Simulation summary

## C₅Ge₂Sn₉ [R3m]
PET-OMAD-S (machine-learned potential) results
lowest optical phonon frequency at Γ (imaginary shown as negative): -32.61 cm-1

## Fe2Pd3Pt2Ni [Amm2], -1.5% uniaxial strain along [010]
MACE-MPA-0 (machine-learned potential) results
volume per atom: 14.1 Å3/atom

## HgPb₃S₂SeTe [I4mm]
r2SCAN meta-GGA results
formation energy per atom: -0.47 eV/atom

## francium potassium sodium antimonide (FrKNaSb) [P3̄m1]
r2SCAN+D3(BJ)+SOC results
theoretical smallest direct gap: 0.552 eV

## hafnium palladium oxide (Hf₃PdO) [Cmcm]
r2SCAN meta-GGA results
DOS within ~0.2 eV of E_F: 0.517 states/eV per atom

## Cd3STe2 [Imm2], -3% biaxial strain in the (001) plane
WC results
volume per atom: 29.8 Å3/atom

## rock-salt OSr
optB88-vdW results
remark: doubtful
bulk modulus B: 94 GPa
observed: bulk modulus = 91 GPa

## lanthanum cerium iron germanide (LaCe₂Fe₃Ge₉) [Fmm2], +1.5% biaxial strain in the (001) plane, other dimensions held
HSE06 hybrid DFT results
theoretical bandgap energy: 0.00 eV

## intermetallic CrRh₂ [Pnma]
vdW-DF results
remark: doubtful: it includes the strain energy of another functional's geometry
formation energy per atom: -0.03 eV/atom

## aluminum titanium oxide (Al₂Ti₂O₇) [C2/m]
QSGW results
theoretical bandgap energy: 6.40 eV

## intermetallic Ta₂MnCuPt₁₂ [I4/mmm]
SCAN+rVV10 results
magnetic moment per atom: 0.31 μB/atom

## iron silicide (FeSi) [P6₃/mmc], started as NiAs type
GGA-PBEsol results
volume per atom: 11.0 Å3/atom

## Hf5Mo2 [I4/mmm]
SevenNet-l3i5 (machine-learned potential) results
formation energy per atom: -0.03 eV/atom

## C₁₀H₁₂O₈ [P1̄]
rVV10 results
volume per atom: 9.4 Å3/atom
observed: volume = 9.75 Å³/atom (110 K, diffraction)

## potassium cesium iodide (KCs₃I₄) [Cmmm]
GGA-PBEsol results
volume per atom: 52.8 Å3/atom

## Mg2RuFeO6 [R3], R3 order with 54% unlike pairs
GGA-PBEsol results
remark: doubtful
formation energy per atom: -1.75 eV/atom

## indium antimonide (InSb) [Pmna], +3% uniaxial strain along [001], other dimensions held
r2SCAN meta-GGA results
DOS within ~0.4 eV of E_F: 0.529 states/eV per atom
uniaxial tensile stress (negative in compression): 2.610 GPa

## Mg4Hg2STe5 [P3m1], at 1 GPa
r2SCAN meta-GGA results
unit-cell parameter a: 4.147 Å
length of lattice vector c: 20.46 Å
density ρ: 6.367 g/cm^3
mean nearest-neighbor separation: 2.894 Å
shortest Te nearest-neighbour distance: 2.926 Å
maximum first-shell bond length around tellurium: 3.060 Å

## Pb₄S₂SnTe₃ [I4mm], +0.8% biaxial strain in the (001) plane
HSE06 hybrid DFT results
ε_⊥ (normal to the (001) plane): -0.154 %

## intermetallic Ti₇Mo₆ [R3̄m], +1.5% biaxial strain in the (0001) plane, other dimensions held
OFR2 results
DOS within ~0.4 eV of E_F: 1.178 states/eV per atom

## BaBr₄H₂Sr [P1], P1 order with 50% unlike pairs
HSE06 hybrid DFT results
theoretical bandgap energy: 5.77 eV

## SrZrP2O8 [P-3m1]
GGA-PBEsol results
hole effective mass (harmonic mean over directions): 2.198 m₀

## zircon-type ScPO4 [I41/amd], +2.4% uniaxial strain along [100]
r2SCAN meta-GGA results
remark: doubtful
m_e*: 4.43 m₀

## vanadium chromium germanide (V₆CrGe) [Pm3̄], -1.2% uniaxial strain along [001]
MACE-MPA-0 (machine-learned potential) results
elastic strain energy: 1.289 meV per atom
uniaxial tensile stress (negative in compression): -2.694 GPa